{"compound": "ZnCuBe4", "space_group": "#216", "method": "SCAN", "remark": "doubtful: it includes the strain energy of another functional's geometry", "formation energy from the elements [eV per atom]": -0.13}
{"compound": "Al3InGa2As6", "space_group": "P1", "method": "PBE", "formation energy from the elements [eV per atom]": -0.41}
{"compound": "Ni4ThYB4C2", "space_group": "#65", "method": "PBEsol", "formation energy from the elements [eV per atom]": -0.54}
{"compound": "SnCu2S3", "space_group": "#9", "method": "LDA", "remark": "doubtful: it includes the strain energy of another functional's geometry", "formation energy from the elements [eV per atom]": -0.42, "observed": "formation enthalpy -264 kJ/mol (from its formation enthalpy from sulphides)"}
{"compound": "ZrHfCaBaO6", "space_group": "#82", "method": "r2SCAN", "formation energy from the elements [eV per atom]": -3.65}
{"compound": "Pb2SnSiGe4", "space_group": "#82", "method": "r2SCAN", "formation energy from the elements [eV per atom]": 0.15}
{"compound": "Al4Y3LaO12", "space_group": "#229", "method": "MACE-MPA-0 (machine-learned potential)", "formation energy from the elements [eV per atom]": -3.37}
{"compound": "Sn2Mg4SiGeN8", "space_group": "#1", "method": "SevenNet-0 (machine-learned potential)", "formation energy from the elements [eV per atom]": -0.65}
{"compound": "In4NaK3Te8", "space_group": "#89", "method": "PBEsol", "formation energy from the elements [eV per atom]": -0.64}
{"compound": "InAlO3", "space_group": "Cm", "method": "PBE+D3(BJ)", "remark": "doubtful: it includes the strain energy of another functional's geometry", "formation energy from the elements [eV per atom]": -2.17}
{"compound": "ZnCdO2", "space_group": "#156", "method": "PBE", "formation energy from the elements [eV per atom]": -1.16}
{"compound": "Mo2NbTaS8", "system": "nanosheet", "method": "PBEsol", "remark": "doubtful: it includes the strain energy of another functional's geometry", "formation energy from the elements [eV per atom]": -1.03}